Calculated properties

* RuIr2TaO8 (Cmm2): PET-OMat-S (machine-learned potential) volume 11.2 Å³ per atom
* Al3B5N8 (No. 6): LDA volume 9.5 Å³ per atom
* F6LiPt (No. 148), under biaxial strain of -0.75% in the (0001) plane: PET-OMat-S (machine-learned potential) volume 13.2 Å³ per atom
* natisite-type lithium titanium silicate, under biaxial strain of -0.75% in the (001) plane: r2SCAN volume 10.0 Å³ per atom
* ordered Ge0.5Si0.5O2 (No. 65), +3% axial strain in the [010] direction: rigid-ion Morse (force field) volume 9.0 Å³ per atom
* AsCu3P (No. 187), pressurized to 2 GPa: MACE-MPA-0 (machine-learned potential) volume 17.3 Å³ per atom
* Cu2Pt (No. 164), under biaxial strain of +0.5% in the (0001) plane: EAM (force field) volume 12.5 Å³ per atom
* CaPb3 (No. 221): PBEsol volume 28.8 Å³ per atom [observed: volume 29.25 Å³/atom (diffraction)]
* HfN3Ti2 (No. 139), under biaxial strain of -1.2% in the (100) plane: PBEsol volume 10.0 Å³ per atom
* Ga3NO3 (No. 176), under biaxial strain of -1.2% in the (10-10) plane: PET-MAD-S 1.6 (machine-learned potential) volume 12.9 Å³ per atom
* GeN4Si2 (No. 6), under biaxial strain of +0.75% in the (100) plane: PBE volume 11.4 Å³ per atom
* Al2PAs (R3m): PBEsol volume 21.7 Å³ per atom
* tetragonal perovskite lead titanate: PBE volume 14.1 Å³ per atom [observed: volume 12.63 Å³/atom (diffraction)]
* Cs2N2SeZn3 (No. 191), pressurized to 3 GPa: PBE volume 27.4 Å³ per atom
* titanium monosilicide (TiSi) (No. 65): PBE volume 14.6 Å³ per atom
* rock-salt InSe (Fm-3m): PBE+D3(BJ) volume 24.9 Å³ per atom